Computed values

| Formula | Symmetry | Case | Theory | Remark | Highest-frequency Γ mode without LO–TO splitting [cm⁻¹] | experiment |
|---|---|---|---|---|---|---|
| CaWO4 | I41/a | at 6 GPa | r²SCAN | without LO-TO splitting | 939 | CaWO4 (I41/a) at ambient pressure: highest zone-centre phonon = 910 cm⁻¹ (spontaneous Raman) |
| Cu1 F1 | I4/mmm, No. 139 | - | rVV10 | without LO-TO splitting | 225 | - |
| Rh2NiAl | P4/mmm | - | r²SCAN | without LO-TO splitting | 325 | - |
| K2NiF4-type Sr2VO4 | - | - | r²SCAN | without LO-TO splitting | 568 | highest zone-centre phonon = 605 cm⁻¹ (polycrystal, 280 K, Lorentz fit to infrared reflectivity) |
| Cd1 F4 Sr1 | I41/a, No. 88 | - | GGA-PBEsol | without LO-TO splitting | 371 | - |
| Be1 Pb1 Sn1 Te3 | Imm2, No. 44 | - | GGA-PBEsol | without LO-TO splitting | 265 | - |
| F1 N1 Th1 | R-3m, No. 166 | +0.75% (0001) biaxial strain | SevenNet-0 (machine-learned potential) | without LO-TO splitting | 539 | - |
| Ba1 Mg1 Sr2 | P4/mmm, No. 123 | - | GGA-PBEsol | without LO-TO splitting | 163 | - |
| Ge1 Li2 Ra1 Se4 | I-42m, No. 121 | +0.8% (001) biaxial strain | HSE | without LO-TO splitting | 289 | - |
| ZnTeO4 | P2/c | on the lattice of ZnWO4 | PET-OMAD-S (machine-learned potential) | without LO-TO splitting | 757 | - |
| Au1 In1 Ir1 Zr1 | F-43m, No. 216 | - | optB88-vdW | without LO-TO splitting | 159 | - |
| Ga4 In1 Sb5 | Imm2, No. 44 | - | r²SCAN | without LO-TO splitting | 219 | - |
| BaSrAg2S2Se | Cm | at 1 GPa | GGA-PBEsol | without LO-TO splitting | 271 | - |
| MgPt2Ni | Cmmm | +2.25% shear strain between [010] and [100] | r²SCAN | without LO-TO splitting | 333 | - |
| Ge1 Zr1 | Cmcm, No. 63 | -3% (001) biaxial strain | r²SCAN | without LO-TO splitting | 266 | - |
| Cd1 K1 Li1 Te2 | P3m1, No. 156 | - | PET-MAD-S 1.6 (machine-learned potential) | without LO-TO splitting | 280 | - |
| Fe3Ge | Pm-3m | -2% uniaxial strain along [111] | HSE | without LO-TO splitting | 301 | - |
| At2 H1 Lu1 | P63/mmc, No. 194 | - | HSE06+D3 | without LO-TO splitting | 858 | - |
| Li2 Pb1 Te3 | Imm2, No. 44 | - | PET-OMat-S (machine-learned potential) | without LO-TO splitting | 321 | - |
| wurtzite AlN | P63mc | -2.4% biaxial strain in the (10-10) plane | r²SCAN | without LO-TO splitting | 772 | AlN (F-43m): highest zone-centre phonon = 646 cm⁻¹ (film, infrared spectroscopic ellipsometry) |
| Pd3 Zn1 | Pm-3m, No. 221 | - | MACE-MPA-0 (machine-learned potential) | without LO-TO splitting | 199 | - |
| Co4 Ni1 | Immm, No. 71 | +1.2% (100) biaxial strain | GGA-PBEsol | without LO-TO splitting | 249 | - |
| Mo1 Si1 Ti1 | Ima2, No. 46 | - | PET-MAD-S 1.6 (machine-learned potential) | without LO-TO splitting | 423 | - |
| Ga4 O7 Sr1 | C2/c, No. 15 | -0.8% axial strain in the [001] direction | GGA-PBEsol | without LO-TO splitting | 801 | - |
| Cu2 K1 Na1 Se2 | P-3m1, No. 164 | - | PET-OMAD-S+D3(BJ) (machine-learned potential) | without LO-TO splitting | 225 | - |
| Mg2CoZn2In | C2/m | - | PET-OMat-S (machine-learned potential) | without LO-TO splitting | 278 | - |
| As1 Ga4 P1 Sb2 | Pmm2, No. 25 | - | GGA-PBEsol | without LO-TO splitting | 324 | - |
| S2 Se1 Sr4 Te1 | Pmmm, No. 47 | - | HSE | without LO-TO splitting | 217 | - |
| Pt2Mo-type VNi2 | Immm, No. 71 | +1% axial strain in the [001] direction | MEAM (force field) | doubtful: it relaxed to a cell whose proportions differ from the given one's by over 8%; without LO-TO splitting | 391 | - |
| Ti1 Zn1 Zr1 | I4mm, No. 107 | - | PET-MAD-S 1.6 (machine-learned potential) | without LO-TO splitting | 240 | - |
| C2 Si1 Zr1 | P3m1, No. 156 | under 10 GPa | r²SCAN | without LO-TO splitting | 833 | - |
| Ba2Nb2O7 | C2/m | - | HSE | without LO-TO splitting | 911 | - |